Formula & Space group & Case & Functional & Remark & Result & experimental value \\
\hline
Hf$_3$TaPt$_8$ & Immm, no. 71 & - & r2SCAN & - & near-Fermi-level density of states (DOS, window half-width ≈ 0.4 eV) 0.454 states/eV per atom; largest normal-mode wavenumber at the simulation cell's Brillouin-zone center 167.4 1/cm & - \\
IrAgCu$_2$ & P4/mmm, no. 123 & at 5 GPa & PET-OMat-S (machine-learned potential) & without LO-TO splitting & ω$_{max}$(Γ) 232 1/cm & - \\
BaGeF & R-3m, no. 166 & - & r2SCAN+rVV10 & - & theoretical bandgap energy 0.0 eV & - \\
ordered In$_2$Si$_{0.5}$Ge$_{0.5}$STe$_2$ & Amm2, no. 38 & - & PBEsol & - & ρ 6.171 g/cm3; nearest-neighbor distance averaged over all atoms 2.758 angstrom; cell parameter a 5.901 angstrom; unit cell dimension b 5.904 angstrom; c-axis length 17.52 angstrom; mean Ge NN distance 2.595 angstrom & - \\
rock-salt zirconium nitride & - & +1.5% biaxial strain in the (111) plane & r2SCAN & - & phonon contribution to the basal-plane electrical resistivity at 300 K 16.00 μΩ-cm; c-axis ρ$_e$-ph at 300 K 15.84 μΩ-cm; λ$_e$-ph 0.873; electronic MFP λ$_e$ (T = 300 K) 4.481 nm & unstrained ZrN (Fm-3m): electron–phonon coupling constant = 0.67; unstrained ZrN (NaCl type, Fm-3m): resistivity = 14 μΩ cm; unstrained ZrN (cubic (A1), Fm-3m): resistivity = 13.6 μΩ cm \\
RbKCdO$_2$ & I4mm, no. 107 & - & MACE-MPA-0 (machine-learned potential) & - & V/N 25 Å^3/atom & - \\
BaAg$_2$Si$_2$ & I4/mmm, no. 139 & - & PBEsol & - & min. optical phonon freq. at Γ (imag. as negative) 73.00 1/cm & - \\
CaMnCr$_4$Se$_8$ & F-43m, no. 216 & -1% uniaxial strain along [111] & HLE16 & - & net magnetization 1.2 μB per atom & - \\
Mo$_5$RuCuAl & Pmm2, no. 25 & - & PBEsol & - & bulk modulus B$_0$ 253 GPa & - \\
ordered In$_{0.25}$Al$_{0.75}$P$_{0.5}$Sb$_{0.5}$ & P-4m2, no. 115 & - & PBEsol & - & bulk modulus B$_0$ 63 GPa & - \\
Cu3TaSe3Te & R3m & - & PET-OMAD-S+D3(BJ) (machine-learned potential) & without LO-TO splitting & ω$_{max}$(Γ) 274 1/cm & - \\
ordered BaSe$_{0.2}$S$_{0.6}$Te$_{0.2}$ & Cm, no. 8 & - & PBEsol & - & Hill-averaged shear modulus G$_H$ 23.03 GPa; Hill-averaged Young's modulus 58.20 GPa; Poisson's ratio (Hill) 0.264; longitudinal sound speed in the polycrystalline material 3.877 km s⁻¹; polycrystalline shear wave velocity 2.196 km s⁻¹ & - \\
Ir$_2$Si & Fm-3m, no. 225 & - & HSE06 & - & polycrystalline shear wave velocity 1.796 km s⁻¹; θ$_D$^el 248.4 K & - \\
CaCu$_2$Al & R-3m, no. 166 & - & rev-vdW-DF2 & - & near-Fermi-level density of states (DOS, window half-width ≈ 0.2 eV) 0.444 states/eV per atom; ⟨v$_F$⟩ 7.330 10⁵ m/s & - \\
HgInPTe & R3m, no. 160 & - & WC & - & near-Fermi-level density of states (DOS, window half-width ≈ 0.2 eV) 0.046 states/eV per atom & - \\
TiRhCuSi$_2$ & I-4m2, no. 119 & on the lattice of ZrRhCuSi2 & PBEsol & - & near-Fermi-level density of states (DOS, window half-width ≈ 0.2 eV) 0.574 states/eV per atom; free-carrier plasma energy averaged over all directions 3.139 eV; free-carrier plasma energy in the ab plane 3.074 eV; unscreened plasma frequency along c 3.264 eV; ⟨ρλ⟩ (orientational average) 16.33 10⁻¹⁶ Ω m²; resistivity–mean free path product in the basal plane 16.66 10⁻¹⁶ Ω m² & - \\
Cs$_2$SiAsP & Ima2, no. 46 & - & r2SCANh & - & V/N 35 Å^3/atom & - \\
RuAu$_3$ & P-6m2, no. 187 & - & SevenNet-0 (machine-learned potential) & - & Hill-averaged shear modulus G$_H$ 29.31 GPa; Hill-averaged Young's modulus 80.85 GPa; single-crystal elastic constant C11 207.0 GPa; single-crystal elastic constant C12 124.2 GPa; single-crystal elastic constant C13 79.07 GPa; single-crystal elastic constant C33 110.3 GPa & - \\
Au$_3$Zn & I4/mmm, no. 139 & - & PBEsol & - & min. optical phonon freq. at Γ (imag. as negative) 55.93 1/cm & - \\
VSnS$_2$Se$_2$ & P-3m1, no. 164 & - & BEEF-vdW & - & ΔE$_f$ -0.5 eV atom⁻¹ & - \\
Cs$_2$TiIBr$_4$Cl & I4mm, no. 107 & - & r2SCAN & - & V/N 36 Å^3/atom & - \\
Ca$_2$FeO$_3$ & P-3m1, no. 164 & - & ωB97X & - & theoretical bandgap energy 8.6 eV & - \\
trigonal BaSi2 & P-3m1 & -0.75% biaxial strain in the (0001) plane & r2SCAN+D3(BJ) & - & V/N 25 Å^3/atom & unstrained BaSi2 (P-3m1): volume = 25.20 Å³/atom (diffraction) \\
MgHfZrPd & P4mm, no. 99 & - & PET-OMat-S (machine-learned potential) & - & ΔE$_f$ -0.4 eV atom⁻¹ & - \\